Computed values

[r2SCAN meta-GGA] TaSnSe2 (P-6m2), -2.25% uniaxial strain along [1-100]: lattice constant a = 3.386 Å, unit-cell edge length c = 9.259 Å, crystallographic density D_x = 8.144 g/cc, mean NN distance = 2.667 Å, minimum first-shell coordination distance d_min of Ta = 2.569 Å, longest Ta bond length in the first coordination shell = 2.589 Å
[r2SCAN meta-GGA] trigonal GaAl2P3 (P3m1), (0001) in-plane biaxial strain of -1.2%: lattice constant a = 3.818 Å, unit-cell edge length c = 9.520 Å, crystallographic density D_x = 2.992 g/cc, mean NN distance = 2.348 Å, minimum first-shell coordination distance d_min of Al = 2.347 Å, longest Al bond length in the first coordination shell = 2.369 Å
[r2SCAN meta-GGA] monoclinic Li2SrI4 (C2/m): lattice constant a = 15.11 Å, unit-cell edge length b = 4.802 Å, unit-cell edge length c = 7.834 Å, crystallographic density D_x = 3.649 g/cc, mean NN distance = 2.833 Å, lattice angle β of the conventional cell = 102.8 deg
[DFT (PBEsol)] monoclinic LaAuS2 (P21/m): lattice constant a = 4.446 Å, unit-cell edge length b = 5.568 Å, unit-cell edge length c = 10.01 Å, crystallographic density D_x = 5.475 g/cc, mean NN distance = 2.582 Å, lattice angle β of the conventional cell = 101.6 deg
[r2SCAN meta-GGA] tetragonal SrMgLaIn (P4mm): lattice constant a = 4.031 Å, unit-cell edge length c = 8.180 Å, crystallographic density D_x = 4.569 g/cc, mean NN distance = 3.456 Å
[r2SCAN meta-GGA] scheelite-type yttrium orthovanadate, -2% uniaxial deformation along [001]: lattice constant a = 5.056 Å, unit-cell edge length c = 10.98 Å, crystallographic density D_x = 4.824 g/cc, mean NN distance = 1.827 Å, minimum first-shell coordination distance d_min of V = 1.722 Å, longest V bond length in the first coordination shell = 1.722 Å [measured: unstrained YVO4 (I41/a): a = 5.032, c = 11.233 Å (powder, synchrotron X-ray diffraction); unstrained YVO4 (I41/amd): density 4.23 g/cm³ (single crystal, 300 K)]
[r2SCAN meta-GGA] Mg5ZnO6 (P4/mmm): lattice constant a = 2.978 Å, unit-cell edge length c = 12.63 Å, crystallographic density D_x = 4.196 g/cc, mean NN distance = 2.095 Å
[DFT (PBEsol)] monoclinic K2S2O5 (P21/m): lattice constant a = 7.014 Å, unit-cell edge length b = 6.135 Å, unit-cell edge length c = 7.568 Å, crystallographic density D_x = 2.315 g/cc, mean NN distance = 1.770 Å, lattice angle β of the conventional cell = 101.7 deg [measured: a = 6.921, b = 6.16, c = 7.537 Å (single crystal, 298 K, single-crystal X-ray diffraction, on the paper's own axes), density 2.3 g/cm³ (298 K)]
[r2SCAN meta-GGA] InGa3PAs3 (R3m), +1% uniaxial strain along [1-100]: lattice constant a = 4.071 Å, unit-cell edge length c = 39.77 Å, crystallographic density D_x = 5.093 g/cc, mean NN distance = 2.461 Å, minimum first-shell coordination distance d_min of As = 2.439 Å, longest As bond length in the first coordination shell = 2.564 Å
[r2SCAN meta-GGA] tetragonal GeSi7 (I-42m), (001) in-plane biaxial strain of +2%: lattice constant a = 5.574 Å, unit-cell edge length c = 10.77 Å, crystallographic density D_x = 2.672 g/cc, mean NN distance = 2.379 Å, minimum first-shell coordination distance d_min of Ge = 2.418 Å, longest Ge bond length in the first coordination shell = 2.418 Å
[r2SCAN meta-GGA] trigonal CuAsSe (P-3m1): lattice constant a = 3.919 Å, unit-cell edge length c = 9.688 Å, crystallographic density D_x = 5.604 g/cc, mean NN distance = 2.351 Å [measured: CuAsSe (Pbcn): density 5.5 g/cm³ (single crystal, measured density)]
[r2SCAN meta-GGA] rhombohedral SrCaS2 (R-3m): lattice constant a = 4.155 Å, unit-cell edge length c = 20.37 Å, crystallographic density D_x = 3.137 g/cc, mean NN distance = 2.914 Å
[r2SCAN meta-GGA] rhombohedral ZrNb3C3 (R3m), under an applied pressure of 4.5 GPa: lattice constant a = 3.156 Å, unit-cell edge length c = 31.06 Å, crystallographic density D_x = 7.548 g/cc, mean NN distance = 2.210 Å, minimum first-shell coordination distance d_min of Zr = 2.266 Å, longest Zr bond length in the first coordination shell = 2.266 Å
[HSE06 hybrid DFT] cubic LaPdSb (F-43m): lattice constant a = 6.810 Å, crystallographic density D_x = 7.719 g/cc, mean NN distance = 2.949 Å
[r2SCAN meta-GGA] cubic ZrRhP (F-43m): lattice constant a = 5.960 Å, crystallographic density D_x = 7.062 g/cc, mean NN distance = 2.581 Å, mean bond length at the P site for 4-fold coordination = 2.581 Å
[r2SCAN meta-GGA] hexagonal YAgO2 (P63/mmc), under an applied pressure of 4 GPa: lattice constant a = 3.456 Å, unit-cell edge length c = 12.34 Å, crystallographic density D_x = 5.953 g/cc, mean NN distance = 2.092 Å, minimum first-shell coordination distance d_min of Y = 2.253 Å, longest Y bond length in the first coordination shell = 2.253 Å
[DFT (PBEsol)] orthorhombic Ti2Rh4SiGe (Cmmm), (001) in-plane biaxial strain of +1.5%: lattice constant a = 5.629 Å, unit-cell edge length b = 7.197 Å, unit-cell edge length c = 5.504 Å, crystallographic density D_x = 9.056 g/cc, mean NN distance = 2.663 Å, minimum first-shell coordination distance d_min of Si = 2.659 Å
[r2SCAN meta-GGA] rhombohedral cesium hexabromotungstate(V) (R-3m): lattice constant a = 10.24 Å, unit-cell edge length c = 9.235 Å, crystallographic density D_x = 4.731 g/cc, mean NN distance = 2.651 Å, minimum first-shell coordination distance d_min of W = 2.491 Å, longest W bond length in the first coordination shell = 2.491 Å
[r2SCAN meta-GGA] cubic MnCu4In (F-43m): lattice constant a = 6.913 Å, crystallographic density D_x = 8.522 g/cc, mean NN distance = 2.580 Å, minimum first-shell coordination distance d_min of In = 2.867 Å, longest In bond length in the first coordination shell = 2.994 Å
[r2SCAN meta-GGA] cubic Be3HgTe4 (P-43m): lattice constant a = 5.895 Å, crystallographic density D_x = 5.982 g/cc, mean NN distance = 2.526 Å, mean bond length at the Be site for 4-fold coordination = 2.494 Å
[r2SCAN meta-GGA] trigonal Ni2Pt (P-3m1): lattice constant a = 2.644 Å, unit-cell edge length c = 6.200 Å, crystallographic density D_x = 13.82 g/cc, mean NN distance = 2.495 Å, mean bond length at the Ni site for 12-fold coordination = 2.589 Å
[r2SCAN meta-GGA] tetragonal La4Hg3Zn (P4/mmm), under an applied pressure of 8 GPa: lattice constant a = 3.711 Å, unit-cell edge length c = 14.84 Å, crystallographic density D_x = 9.934 g/cc, mean NN distance = 3.191 Å, mean Hg-site bond distance (CN = 14) = 3.459 Å
[r2SCAN meta-GGA] orthorhombic Sn3SiGe4 (Pmm2): lattice constant a = 4.206 Å, unit-cell edge length b = 4.240 Å, unit-cell edge length c = 12.04 Å, crystallographic density D_x = 5.217 g/cc, mean NN distance = 2.557 Å, minimum first-shell coordination distance d_min of Si = 2.481 Å
[r2SCAN meta-GGA] tetragonal TaNi6Sn (P4/mmm), (110) in-plane biaxial strain of -2%: lattice constant a = 3.661 Å, unit-cell edge length c = 7.167 Å, crystallographic density D_x = 11.28 g/cc, mean NN distance = 2.526 Å, minimum first-shell coordination distance d_min of Sn = 2.540 Å, longest Sn bond length in the first coordination shell = 2.636 Å